First-principles data

crystal	space group	system	method	result	measured
(100)-oriented NaAg4Br5 surface	C2/m, No. 12	17.9 Å thick layer	GGA-PBE	surface energy 0.15 J/m²	-
Cs2ClBr	R-3m	(10-10) surface, 4.4 Å film	GGA-PBEsol	electron affinity 1.75 eV	-
GaAl3N4	P3m1	C substituting for N (site 2 of 4), under +3% of biaxial strain in the (0001) plane, 1 in 16	B3LYP	calculated widest gap near the Fermi level 3.481 eV; calculated gap between filled and empty levels 0.000 eV; net spin moment of the cell 1 μB; largest spin moment on one atom 0.289 μB	Al0.75Ga0.25N (alloy, wurtzite, P63mc): band gap 5.25 eV (film, 300 K, deep-UV photoluminescence)
CsCl (cesium chloride)	Pm-3m, No. 221	-	GW (G0W0 from PBE)	calculated band gap 7.61 eV	band gap 8.3 eV (CsCl type, mostly low-temperature values)
beta′-CuZn	-	Hf_Zn center, sublattice concentration 1/16	GGA-PBEsol	substitution energy 0.79 eV	-
LaN3O6	R3m	C substituting for N, 16.7% C	PBEsol+D3	net spin moment of the cell 1 μB; largest spin moment on one atom 0.585 μB	-
A-type yttria	P-3m1, No. 164	neutral O_i center, supercell size: 30 atoms, chemical potential limit: O-rich	SevenNet-l3i5 (machine-learned potential)	formation energy 0.54 eV	-
ScSbSTe2	R3m, No. 160	2D form, number of layers: 3	optB88-vdW	density of states within about 0.2 eV of the Fermi level 0.184 states/eV per atom	-
(11-20)-oriented SrAlSi surface	P-6m2, No. 187	8.5 Å thick layer	r2SCAN meta-GGA	surface energy 0.99 J/m²	-
RuNiGe4	R-3m, No. 166	neutral V_Ni center, vs. pure elements, 24 atoms/cell	MACE-MPA-0 (machine-learned potential)	formation energy 1.19 eV	-
KCrP2S7	C2	neutral P-on-S antisite (site 3 of 4), 33-atom cell, from the pure elements	GGA-PBE	formation energy 1.48 eV	-
(100)-oriented ordered GaAs0.2Sb0.8 surface	Imm2, No. 44	4.3 Å thick layer	GGA-PBE	calculated band gap 1.00 eV	bulk GaAs0.2Sb0.8 (alloy, F-43m): band gap 0.68 eV (polycrystal, 300 K, optical)